First-principles data

Within LDA, ordered AlAs$_{0.5}$Sb$_{0.5}$ (space group P-4m2) (+2.4% uniaxial strain parallel to [001]) is found to have a volume of 25.5 Å³ per atom.
ZrNbMoC2 (space group R3m) was studied in r2SCAN, where its volume equals 13.3 Å³ per atom.
BeZnSeTe (space group P3m1) (biaxial ε$_{∥}$ = +1.5%, (0001) plane) was studied in PBEsol, where its volume equals 22.7 Å³ per atom.
Within PBE+D3, MgZnTe2 (space group P-4m2) (-0.5% biaxial strain in the (001) plane) is found to have a volume of 31.2 Å³ per atom.
CaLa3 (space group Pm-3m) was studied in r2SCAN+D4, where its volume equals 38.0 Å³ per atom.
Within PBEsol+D3(BJ), zinc-blende boron nitride (biaxial ε$_{∥}$ = -0.5%, (001) plane) is found to have a volume of 5.8 Å³ per atom. In the lab, unstrained BN (F-43m) shows a volume of 5.91 Å³/atom (diffraction).
Within PBEsol, BaAlSiH (space group P3m1) is found to have a volume of 20.3 Å³ per atom.
Ga$_{2}$AlP$_{3}$ (space group P3m1) was studied in LDA, where its volume equals 20.1 Å³ per atom.